Calculated properties

Calculations on stannite Cu₂HgGeS₄ ((001)-plane biaxial strain: +2.25%, cell clamped out of plane) with r2SCAN yield a strain energy of 10.03 meV per atom and a mean in-plane normal stress in the tension-positive convention of 3.407 GPa.

With PBE, we obtain for tetragonal La₃FeAl₂O₉ [#123] (under uniaxial strain of +1.5% in the [001] direction) a volume per atom of 11.3 Å³/atom.

With PET-OMAD-S+D3(BJ) (machine-learned potential), we obtain for phase III KNO₃ (under uniaxial strain of +3% in the [11̄00] direction) a volume per atom of 14.5 Å³/atom. When unstrained KNO3 (R3m) is measured, the volume is 15.04 Å³/atom (123 K, diffraction).

With PET-OMat-S (machine-learned potential), we obtain for rhombohedral ordered OsGe₀.₂₅Si₀.₇₅ [#146] a GH of 68.10 GPa, a Young's modulus E in the Hill approximation of 183.4 GPa, an elastic constant C11 of 345.4 GPa, an elastic constant C12 of 150.7 GPa, an elastic constant C13 of 109.7 GPa and an elastic constant C33 of 364.9 GPa.

With PW91, we obtain for Pd2AuAg [C2/m] (at 15 GPa) a DOS(EF) of 0.525 states/eV per atom and an average Fermi velocity of 5.718 10⁵ m/s.

With PBE, we obtain for trigonal ordered Cd₀.₅Zn₀.₅Se [#156] a conduction-band effective mass of 0.07 m_0.

Calculations on trigonal CdAl₂ [#164] with PET-OMat-S (machine-learned potential) yield a lowest optical phonon frequency at Γ (imaginary shown as negative) of 46.89 cm⁻¹.

With PBE, we obtain for rhombohedral ordered Sc₀.₇₅Ga₀.₂₅N [#166] (-3.6% equibiaxial strain in (0001)) a computed bandgap of 0.29 eV.

With PET-OMAD-S (machine-learned potential), we obtain for matlockite-type BaFCl a volume per atom of 22.7 Å³/atom. When BaFCl (P4/nmm) is measured, the volume is 23.56 Å³/atom (diffraction).

Calculations on Sn3GeO8 [Immm] with PBEsol yield a volume per atom of 11.5 Å³/atom.

Calculations on monoclinic Si₂CGe [#6] (-2.25% equibiaxial strain in (001)) with r2SCAN yield a mean density of states in a window of roughly ±0.4 eV centred on EF of 0.120 states/eV per atom.

Calculations on cubic Au₃NbSe₄ [#215] with r2SCAN yield a lowest optical phonon frequency at Γ (imaginary shown as negative) of 28.21 cm⁻¹.

Calculations on PbTi2SiO6 [P4mm] (on the lattice of PbTi2GeO6) with HSE06 yield a computed bandgap of 0.92 eV.

With SevenNet-l3i5 (machine-learned potential), we obtain for tetragonal RuNiAl₂ [#99] (under uniaxial strain of +1.5% in the [001] direction) a volume per atom of 13.0 Å³/atom.

Calculations on monoclinic Ga₃Al₃N₅As [#8] (+1% equibiaxial strain in (010)) with PET-OMat-S (machine-learned potential) yield a strain energy of 2.201 meV per atom and a mean in-plane normal stress in the tension-positive convention of 2.799 GPa.

With LDA, we obtain for cubic CdTe (under uniaxial strain of -1.5% in the [111] direction) a strain energy of 1.247 meV per atom and a uniaxial normal stress (compression negative) of -0.786 GPa.

Calculations on cubic Na₂O [#224] with PBE+D3 yield a lowest optical phonon frequency at Γ (imaginary shown as negative) of -62.09 cm⁻¹.

Calculations on monoclinic ScBN₂ [#8] (-1% equibiaxial strain in (001)) with PBE yield a computed bandgap of 0.94 eV.

With WC, we obtain for AuCu3-type LaBi₃ a volume per atom of 30.2 Å³/atom.

With PET-MAD-S 1.6 (machine-learned potential), we obtain for monoclinic KSbSe₂ [#13] ((100)-plane biaxial strain: -4.5%, cell clamped out of plane) (remark: without LO-TO splitting) a highest optical phonon frequency at Γ of 218 cm⁻¹.

With PBE, we obtain for tetragonal Pb₂ZrTiO₆ [#123] (initial space group P4/mmm) (remark: doubtful) a conduction-band effective mass of 0.28 m_0.

Calculations on tetragonal FeAu₂Ni [#123] with EAM (force field) (remark: not the ground state) yield a volume per atom of 14.1 Å³/atom.

Calculations on orthorhombic Pt₇Si₄ [#44] (P = 8 GPa) with PBEsol yield a mean density of states in a window of roughly ±0.4 eV centred on EF of 0.311 states/eV per atom.

With GLLB-SC, we obtain for trigonal GaAl₂N₃ [#156] (remark: doubtful) a hole effective mass mh* harmonically averaged over directions of 0.670 m_0.